Simulation summary

When BaP2HfO6 [R-3] is calculated with mBEEF, the direction-averaged hole mass m$_h$ (harmonic mean) is 0.852 m0.

We ran r²SCAN on Pt6ZnSb [P4/mmm] and found that its cell volume per atom is 15.7 A^3/atom.

When monoclinic AgSnGe$_2$Te$_4$ [P2/m, No. 10] (under uniaxial strain of +1.5% in the [010] direction, other dimensions fixed) is calculated with r²SCAN, the DOS within ~0.2 eV of E$_F$ is 0.439 states/eV per atom.

When C18H12N2O2 [P-1] is calculated with OFR2 (remark: doubtful: it includes the strain energy of another functional's geometry), the ΔH$_f$ is -0.11 eV/atom.

We ran GGA-PBEsol on hexagonal UAu$_2$ [P6/mmm, No. 191] (remark: not the ground state) and found that its density ρ is 18.07 g/cm^3, its average nearest-neighbor distance is 2.818 Å, its a is 4.783 Å, its unit cell dimension c is 2.931 Å and its mean distance d$_{avg}$ of the 11 nearest atoms from the Au site is 2.991 Å. Measurements on it find a = 4.756, c = 3.11 Å (diffraction).

When monoclinic ordered Al$_{0.5}$Ga$_{0.5}$Te [Cm, No. 8] (-3% equibiaxial strain in (001)) is calculated with rVV10, the cell volume per atom is 30.6 A^3/atom.

When WC-type ZrTe (under uniaxial strain of +3% in the [1$\bar{1}$00] direction, other dimensions fixed) is calculated with r²SCAN (remark: doubtful: the average over energy may be far from the value at the Fermi level itself, and can even change the other way), the DOS within ~0.2 eV of E$_F$ is 0.149 states/eV per atom.

When tetragonal AuAlSiO$_4$ [I$\bar{4}$, No. 82] is calculated with WC, the theoretical smallest direct gap is 1.149 eV.

We ran MACE-MPA-0 (machine-learned potential) on orthorhombic HfTi$_2$SiO$_8$ [Pmmn, No. 59] and found that its ΔH$_f$ is -3.14 eV/atom.

We ran r²SCAN on LaVO3 [Imma] and found that its largest on-site spin moment is 1.493 μ_B. In the lab, LaVO3 (phase not stated) shows an ordered moment of 1.31 μB (for V, 4.2 K).

When K2NiF4-type Sr$_2$CrO$_4$ is calculated with r²SCAN, the cell volume per atom is 12.9 A^3/atom. As measured, Sr2CrO4 (Pna21) has a volume of 14.80 Å³/atom (diffraction).

When monoclinic La$_2$NiGaO$_6$ [C2/m, No. 12] (AFM, alternating (001) planes) is calculated with GGA-PBEsol, the largest on-site spin moment is 0.682 μ_B and the total energy minus that of the run with ferromagnetic starting moments is 10.17 meV per Ni atom.